Calculated properties

At the WC level, the Y-Ni compound YNi$_{3}$ (space group R$\bar{3}$m) shows a density of states within about 0.4 eV of the Fermi energy of 1.011 states/eV per atom, a spin polarization near the Fermi level of -7.82 % and a maximum atom-resolved spin moment of 0.121 μ_B. Measurements on YNi3 (R-3m) find an ordered moment of 0.065 μB (for Ni, neutron diffraction).

At the DFT-r2SCAN level, Mn3FeIr12 (space group Im-3m) shows a density of states within about 0.4 eV of the Fermi energy of 0.921 states/eV per atom, a spin polarization near the Fermi level of 52.74 % and a maximum atom-resolved spin moment of 3.137 μ_B.

According to DFT-PBEsol, Sr$_{3}$ZrFe$_{2}$O$_{9}$ (strontium zirconium iron oxide) (space group P4/mmm) has a density of states within about 0.4 eV of the Fermi energy of 0.225 states/eV per atom, a spin polarization near the Fermi level of -44.12 % and a maximum atom-resolved spin moment of 2.685 μ_B.

According to v2-sregTM, AlGaGeLaZn (space group P4mm) has a density of states within about 0.4 eV of the Fermi energy of 0.438 states/eV per atom.

According to DFT-HSE06, CoNi2Cu3Al6 (space group Pm) has a density of states within about 0.4 eV of the Fermi energy of 0.196 states/eV per atom, a spin polarization near the Fermi level of -7.30 % and a maximum atom-resolved spin moment of 1.373 μ_B.

According to DFT (LDA), As$_{2}$In$_{6}$NPSb$_{2}$ (space group Cm) (under biaxial strain of -1.2% in the (001) plane) has a density of states within about 0.4 eV of the Fermi energy of 0.149 states/eV per atom.

According to r2SCAN+D3(BJ)-ATM, Nb$_{2}$SnVS$_{8}$ (niobium tin vanadium sulfide) (space group Pmm2) has a density of states within about 0.4 eV of the Fermi energy of 0.313 states/eV per atom and a maximum atom-resolved spin moment of 1.364 μ_B.

According to BEEF-vdW, the Mg-Hf-Ni compound MgHf$_{2}$Ni$_{9}$ (space group P4/mmm) (under biaxial strain of +2.4% in the (001) plane) has a density of states within about 0.4 eV of the Fermi energy of 0.841 states/eV per atom, a spin polarization near the Fermi level of -18.85 % and a maximum atom-resolved spin moment of 0.344 μ_B.

At the MS-PBEl level, LaEu2Al6Ge6 (space group P-31m) shows a density of states within about 0.4 eV of the Fermi energy of 0.846 states/eV per atom, a spin polarization near the Fermi level of 79.10 % and a maximum atom-resolved spin moment of 6.564 μ_B.

At the DFT-PBEsol level, C14 Os$_{2}$Y (space group P6$_{3}$/mmc) (+3.6% equibiaxial strain in (0001), other strain components zero) shows a density of states within about 0.4 eV of the Fermi energy of 1.047 states/eV per atom, a strain energy per atom of 66.18 meV/atom and a mean in-plane normal stress in the tension-positive convention of 15.24 GPa.

At the DFT-r2SCAN level, Al$_{2}$TaC$_{2}$ (aluminum tantalum carbide) (space group C2/c) shows a density of states within about 0.4 eV of the Fermi energy of 0.248 states/eV per atom.

According to MS1, HfNbS$_{4}$ (hafnium niobium sulfide) (space group P$\bar{3}$m1) (uniaxial strain ∥ [1$\bar{1}$00]: +2.4%) has a density of states within about 0.4 eV of the Fermi energy of 0.350 states/eV per atom.

At the DFT-PBEsol level, Nb$_{3}$VO$_{6}$ (niobium vanadium oxide) (space group P6$_{3}$22) (remark: doubtful: the average over energy may be far from the value at the Fermi level itself, and can even change the other way) shows a density of states within about 0.4 eV of the Fermi energy of 0.230 states/eV per atom.

At the optPBE-vdW level, CGeSi$_{4}$Sn$_{2}$ (space group P1) (Cm configuration, 33% heteroatomic pairs) shows a density of states within about 0.4 eV of the Fermi energy of 0.231 states/eV per atom.

At the r2SCAN+D3(BJ) level, AlAsIn$_{5}$N$_{5}$ (space group P$\bar{6}$m2) shows a density of states within about 0.4 eV of the Fermi energy of 0.132 states/eV per atom.

According to DFT-r2SCAN, MnAl12 (space group Im-3) (at 20 GPa) has a density of states within about 0.4 eV of the Fermi energy of 0.214 states/eV per atom.